Ag2BaTe2 in I4/mmm by PET-OMat-S+D3(BJ) (machine-learned potential) => formation energy -0.73 eV/atom
ZrSSe in P-3m1 by PET-MAD-S 1.6 (machine-learned potential) (remark: doubtful: it includes the strain energy of another functional's geometry) => formation energy -1.70 eV/atom
IrRbCs2Cl6 in Fm-3m by PBEsol => conduction-band effective mass 0.70 m₀
NaInSnO4 in I-4, on the lattice of NaInGeO4 by r2SCAN => ε(0) 6.2
silver antimony sulfide (AgSbS2) in Pnma by PBEsol => calculated minimum direct energy gap 1.242 eV; vs measured: AgSbS2 (miargyrite, monoclinic, Cc): band gap 1.72 eV (powder, diffuse reflectance spectroscopy)
CaCuBN in P4/nmm by rMS-RPBEl => calculated VBM–CBM gap 0.00 eV
Mo3Ti in Immm by PBEsol (remark: without LO-TO splitting) => highest-frequency Γ mode without LO–TO splitting 305 cm^-1
SrNaSb in F-43m by PBEsol => Poisson's ratio (Voigt–Reuss–Hill average) 0.275, longitudinal wave velocity of the polycrystalline aggregate 3.536 km s⁻¹, polycrystalline transverse sound velocity 1.970 km s⁻¹, Debye temperature from elastic wave velocities 197.5 K